Compound	Space group	System	Functional	Remark	Result	experiment
Sr2YTaO6	P21/c	at 12 GPa	DFT-PBEsol	-	calculated minimum vertical band gap 4.017 eV	Sr2YTaO6 (P21/c) at ambient pressure: optical gap 4.7 eV (at room temperature, from the onset of optical absorption)
ZnSc2SnO6	R3	same cell size and shape as ZnIn2SnO6	DFT-r2SCAN	-	calculated minimum vertical band gap 3.536 eV	-
Cs2PdIClBr2	Pm	-	DFT-r2SCAN	-	calculated minimum vertical band gap 1.503 eV	-
K2LiScBr6	I4/m	under biaxial strain of +1.5% in the (001) plane	WC	-	calculated minimum vertical band gap 3.075 eV	-
GaSiO3	P-31m	sheared by +0.75% between the [1-100] and [0001] axes	DFT-HSE06	-	calculated minimum vertical band gap 5.407 eV; hole eff. mass (directional harmonic avg.) 0.590 m₀; strain energy E_s 0.100 meV/atom; shear stress τ 0.343 GPa	-
Ti2N2S	Cmc21	-2% uniaxial strain along [001]	evGW0@PBEsol	-	calculated minimum vertical band gap 3.137 eV	-
zircon-type ScPO4	I41/amd	+2.4% uniaxial strain along [100]	mBJ	-	calculated minimum vertical band gap 5.785 eV	-
MgPb3S3Se	R3m	+4.5% biaxial strain in the (0001) plane	DFT-HSE06	-	calculated minimum vertical band gap 1.066 eV; median photon energy hν for optical transitions 3.761 eV	-
Cd2TaN3	C2/m	-	DSH	-	calculated minimum vertical band gap 2.208 eV	-
Ba4Ta2O9	P6_3/m	8 GPa	DFT-HSE06	-	calculated minimum vertical band gap 5.379 eV	-
LiCoSe2	R-3m	-	OFR2	-	calculated minimum vertical band gap 0.880 eV	-
Cs2ScBr5	P4/mmm	-	HSE12s	-	calculated minimum vertical band gap 4.415 eV	-
AgInTe2	I-42d	+1% biaxial strain in the (100) plane, other dimensions held	DFT-PBEsol	doubtful: the gap is so narrow that the bands may be crossed or inverted	calculated minimum vertical band gap 0.039 eV	unstrained AgInTe2 (I-42d): smallest direct gap 1.12 eV (300 K, absorption)
C4H20B4Cl2N2O6	P-1	-	mBJ	-	calculated minimum vertical band gap 6.184 eV	-
CsK2AsO4	I-42m	+1% strain along the [110] axis, no transverse cell relaxation	DFT-HSE06	-	calculated minimum vertical band gap 5.165 eV; hole eff. mass (directional harmonic avg.) 3.885 m₀; strain energy E_s 0.153 meV/atom; uniaxial stress (tension positive) 0.448 GPa	-
KCN	R3m	20 GPa	RS-DDH	-	calculated minimum vertical band gap 8.289 eV	-